Calculated properties

| Formula | Space group | Case | Functional | Remark | Electron affinity [eV] | experimental value |
|---|---|---|---|---|---|---|
| Mo3SeS5 | - | sheet | PBE | doubtful | 4.3 | - |
| alpha-tin selenide | - | two-dimensional (2D) nanosheet, thickness of 2 layers | rev-vdW-DF2 | - | 3.7 | SnSe (orthorhombic (GeS-type, Pnma)): electron affinity 4.03 eV ((100) face, photoemission plus optical absorption) |
| In5P4Sb (11-20) surface | R3m, #160 | 4.2 Å thick film | PBEsol | - | 3.7 | - |
| arsenic trisulfide | - | two-dimensional (2D) nanosheet | PBEsol | - | 3.9 | - |
| Zn3Cd2S3Se2 (11-20) surface | R3m, #160 | 7.9 Å thick film | PBE | - | 3.9 | - |
| 2H-tin disulfide | - | two-dimensional (2D) nanosheet, thickness of 2 layers | PBE+D3(BJ) | - | 5.2 | SnS2 (P-3m1): electron affinity 4.16 eV (single crystal, 300 K, slight surface contamination, possible band bending, XPS and IPES) |
| HgCdS2 | - | (11-20) slab, t_film ≈ 8 Å, surface ∥ parent {110}_cubic | HSE06@PBE | - | 4.5 | - |
| SiGe (0001) surface | P63/mmc, #194 | H-capped slab of thickness 12.8 Å | HSE06@PBE | - | 3.3 | - |
| zinc sulfide | - | (110) slab, thickness: approx. 10 Å | PBEsol | - | 3.6 | - |
| Al2GaInP4 (11-20) surface | R3m, #160 | 5.9 Å thick film | HSE06+D3(BJ) | - | 4.8 | - |
| Mg2CaSb2 (0001) surface | P-3m1, #164 | 14.9 Å thick film | r²SCAN | - | 2.5 | - |
| 3R-molybdenum diselenide | - | two-dimensional (2D) nanosheet, thickness of 2 layers | optB86b-vdW | doubtful | 4.1 | - |